## ZnMg2O3 [Immm, no. 71]
r²SCAN+rVV10 results
ΔEf: -2.55 eV/atom

## CrCuTe2 [P-4m2, no. 115]
rev-vdW-DF2 results
ΔEf: 0.01 eV/atom

## zirconium titanate [P2/c, no. 13]
r²SCAN results
remark: doubtful: it includes the strain energy of another functional's geometry
ΔEf: -3.52 eV/atom
expt.: ZrTiO4 (alloy, Pbcn): formation enthalpy -2024 kJ/mol, or -3.496 eV/atom (298.15 K, oxide-melt solution calorimetry)

## Sn4Ge3 [C2/m, no. 12]
PBE results
ΔEf: 0.19 eV/atom

## hexagonal zinc(II) sulfide
PET-MAD-S 1.6+D3(BJ) (machine-learned potential) results
ΔEf: -1.06 eV/atom
expt.: ZnS (phase not stated): formation enthalpy -206 kJ/mol (298 K)

## NiCo2Si6 [I4/mmm, no. 139]
PBEsol results
remark: doubtful: it includes the strain energy of another functional's geometry
ΔEf: -0.50 eV/atom

## HgCaF4 [Cmmm, no. 65]
PBE results
remark: doubtful: it includes the strain energy of another functional's geometry
ΔEf: -2.64 eV/atom

## stishovite (SiO2) [P42/mnm]
PBE results
remark: doubtful: it includes the strain energy of another functional's geometry
ΔEf: -2.51 eV/atom
expt.: formation enthalpy -874.4 kJ/mol (stishovite, 298 K)

## V3MoCo4Si4 [P-43m]
PET-OMat-S (machine-learned potential) results
ΔEf: -0.49 eV/atom

## SnPbAg [Fmmm, no. 69]
MACE-MPA-0 (machine-learned potential) results
ΔEf: 0.02 eV/atom

## delafossite CuInO2 [R-3m]
PBE results
ΔEf: -1.11 eV/atom

## Ti4HfN5 [R-3m, no. 166]
r²SCAN results
ΔEf: -1.91 eV/atom